Calculated properties

With OFR2, we obtain for a neutral indium self-interstitial (In_i) in In2Te (space group #164) (supercell of 54 atoms, under indium-rich conditions) (remark: doubtful: it includes the strain energy of another functional's geometry) an E_form of 0.8 eV.
Calculations on MnCo4Pd (space group #10) with HSE yield a net spin moment of 2.0 μ_B/atom.
Calculations on VMoSi (space group P-62m) with HSE (remark: doubtful: it includes the strain energy of another functional's geometry) yield a ΔH_f of -0.5 eV per atom.
With mBEEF, we obtain for CoPt3 (space group #166) a net spin moment of 0.6 μ_B/atom. As measured, Co0.25Pt0.75 (Pm-3m) has a saturation moment per atom of 0.61 μB.
With LDA, we obtain for Ga substituting for Sn (site 2 of 2) in Sn3Ge2Se10 (space group P-3m1) (1 in 9) (remark: doubtful: it includes the strain energy of another functional's geometry) a ΔE_sub of 0.1 eV.
Calculations on Zn2GaNO2 (space group #36) with SevenNet-0 (machine-learned potential) yield a B_0 of 139 GPa.
With GGA-PBEsol, we obtain for a neutral O interstitial in In2AlAs3 (space group P-3m1) (24-atom cell) a maximum atomic displacement in the host lattice of 0.585 Å.
With SCAN, we obtain for BaPbZr2O6 (space group Fm-3m) (remark: doubtful) a m_h* (harmonic average over directions) of 1.579 m_0.